{"compound": "GaZnCuS3", "space_group": "#20", "method": "r2SCAN meta-GGA", "mean atomic volume [Å3/atom]": 19}
{"compound": "LiSi2B", "space_group": "#20", "method": "DFT (PBE)", "mean atomic volume [Å3/atom]": 13}
{"compound": "NiAg3SeF3", "space_group": "#173", "method": "r2SCAN meta-GGA", "mean atomic volume [Å3/atom]": 16}
{"compound": "BaNi3V2O10H2", "space_group": "#166", "method": "r2SCAN meta-GGA", "mean atomic volume [Å3/atom]": 11, "experiment": "BaNi3V2O10H2 (C2/m): volume 11.60 Å³/atom (293 K, diffraction)"}
{"compound": "Cs2SCl4", "space_group": "#123", "method": "DFT (PBE)", "mean atomic volume [Å3/atom]": 39}
{"compound": "CuMgP", "space_group": "#216", "method": "r2SCAN meta-GGA", "mean atomic volume [Å3/atom]": 16}
{"compound": "Al2B2P2O11", "space_group": "#5", "method": "r2SCAN meta-GGA", "mean atomic volume [Å3/atom]": 17}
{"compound": "sodium yttrium fluoride", "space_group": "#143", "method": "r2SCAN meta-GGA", "mean atomic volume [Å3/atom]": 12}
{"compound": "Cd3SeO6", "space_group": "#146", "method": "r2SCAN meta-GGA", "mean atomic volume [Å3/atom]": 12}
{"compound": "Y2LiB6", "space_group": "#127", "method": "DFT (PBE)", "mean atomic volume [Å3/atom]": 11}
{"compound": "AgGdCaS3", "space_group": "#15", "method": "r2SCAN+rVV10", "mean atomic volume [Å3/atom]": 22}
{"compound": "Mn2Ag3LiO6", "space_group": "#12", "method": "DFT (PBE)", "mean atomic volume [Å3/atom]": 12}